Calculated properties

1. anti-rutile Ti₂N: DFT-PBEsol atomic volume 12.0 A^3/atom [experiment: volume = 12.37 Å³/atom (diffraction)]